The (010) surface plane of orthorhombic TiMoP2 (Imm2, #44) (6.6 Å slab) was studied in DFT-PBE, where its workfunction equals 4.37 eV.

Within MACE-MPA-0+D3(BJ) (machine-learned potential), Cd-site Al (Al_Cd) in tetragonal ordered Cd0.5Hg0.5Br2 (P-4m2, #115) (+2% (001) epitaxial strain, dopant fraction 1/4) is found to have a substitutional energy of -0.45 eV.

face-centered cubic platinum was studied in WC, where its average DOS within approximately ±0.2 eV of the Fermi level equals 1.882 states/eV per atom and its average Fermi velocity equals 4.087 10⁵ m/s.

Within DFT-PBEsol, the (010) surface plane of orthorhombic Pb2SnSe2Te (Imm2, #44) (6.2 Å slab) is found to have a conduction band minimum below the vacuum level of 3.35 eV.

Within DFT (LDA), the (11-20) surface plane of hexagonal molybdenum mononitride (MoN) (P63/mmc, #194) (5.6 Å slab) is found to have a workfunction of 4.49 eV. Experimentally, MoN (phase not stated) has a work function of 5.33 eV (capacitor top electrode material).

The (11-20) surface plane of rhombohedral NaMoSO (R3m, #160) (6.1 Å slab) was studied in AM05 (remark: doubtful: it includes the strain energy of another functional's geometry), where its surface energy equals 0.34 J/m^2.

A (110) slab of sodium iodide (NaI) (≈11 Å thick, Na → Ag substitution at the outermost Na sites) was studied in PBE+D3(BJ), where its IP equals 6.22 eV.

A (010) film of CaZrSi2 (about 8 Å thick (on the ordered crystal's own axes)) was studied in DFT-PBE, where its workfunction equals 3.62 eV.

Within MS2, a neutral vacant Ge site (Va_Ge) (next to 1 Ge and 3 Sn) in trigonal SnGeSi (P3m1, #156) (24-atom cell, chemical potentials of the pure elements) is found to have a formation enthalpy of 1.80 eV.

Mg-site Cd (Cd_Mg) (next to 3 S and 1 Se) in rhombohedral ordered MgS0.5Se0.5 (R3m, #160) (1-in-14 replacement) was studied in LAK (remark: doubtful: it includes the strain energy of another functional's geometry), where its substitutional energy equals 1.37 eV.

Within DFT-PBE, a (001) slab of AuCuFe2Bi2 (≈8 Å thick, Bi → Sb substitution at the outermost Bi sites) is found to have an average DOS within approximately ±0.2 eV of the Fermi level of 1.096 states/eV per atom, a spin polarisation of the electronic states near the Fermi level of -72.93 % and a highest spin magnetic moment among all atomic sites of 2.834 μ_B.

Within PET-OMat-S (machine-learned potential), rhombohedral RuIrSi4 (R-3m, #166) is found to have a ΔHf of -0.40 eV per atom.

Within MACE-MPA-0 (machine-learned potential), orthorhombic PtCu5 (Cmmm, #65) is found to have a Hill-averaged shear modulus GH of 53.28 GPa, a Young's modulus E in the Hill approximation of 142.6 GPa, a Poisson's ratio from the Hill-averaged bulk and shear moduli of 0.339, a longitudinal wave velocity of the polycrystalline aggregate of 4.420 km/s, a transverse sound velocity vt of the polycrystalline aggregate of 2.183 km/s and an elastic Debye temperature θD of 312.8 K.

Within PBE+D3(BJ), In6Ga2Se5S3 (P3m1) is found to have an a-axis lattice constant of 3.908 angstrom and a cell length c of 32.49 angstrom.

Within PBE0@PBE, the (010) surface plane of H-lanthanum borate (P21/m, #11) (7.7 Å slab) (remark: doubtful) is found to have a calculated minimum vertical band gap of 6.861 eV.

CaReH9 (P63/mmc) was studied in DFT-PBE, where its average high-frequency dielectric constant equals 4.319.

Within rSCAN, the (110) surface of AlSb (F-43m) (19.8 Å film) is found to have a conduction band minimum below the vacuum level of 4.20 eV. In the lab, the (110) surface of AlSb (F-43m) shows an electron affinity of 3.65 eV (single crystal, (110) face, photoelectric threshold minus gap).

SiO2 (I41/amd) was studied in DFT-PBEsol, where its cell volume per atom equals 8.7 Å^3/atom. Experiment gives SiO2 (P3121) a volume of 12.58 Å³/atom (diffraction).

Within DFT-PBEsol, tetragonal Sr2ZnN2 (I4/mmm, #139) is found to have a calculated widest gap in the density of states around EF of 0.769 eV and a calculated ε(lowest unoccupied) − ε(highest occupied) of 0.769 eV.

The (100) surface plane of monoclinic GaAl2 (C2/m, #12) (21.0 Å slab) was studied in r2SCAN+D3(BJ) (remark: doubtful), where its average DOS within approximately ±0.2 eV of the Fermi level equals 0.364 states/eV per atom.

orthorhombic HfPtSi2 (Pmn21, #31) was studied in DFT-PBEsol (remark: doubtful: it includes the strain energy of another functional's geometry), where its ΔHf equals -0.70 eV per atom.

Within DFT-PBEsol, a neutral vacant N site (Va_N) (next to 3 Ge and 1 Si) in cubic ordered Ge2.5Si0.5N4 (F-43m, #216) (28-atom cell, chemical potentials of the pure elements) is found to have a formation enthalpy of 3.39 eV.

Within DFT-PBEsol, the (100) surface of ZrTiO4 (I-4m2) (5.9 Å film) is found to have a conduction band minimum below the vacuum level of 4.12 eV.

The (0001) surface of corundum-type In2O3 (R-3c) (9.7 Å film) was studied in DFT-PBEsol, where its surface energy equals 1.21 J/m^2.